Computed values

9R copper by vdW-DF3-opt1 => average volume per atom 11 Å³ per atom [measured: Cu (Fm-3m): volume 11.50 Å³/atom (diffraction)]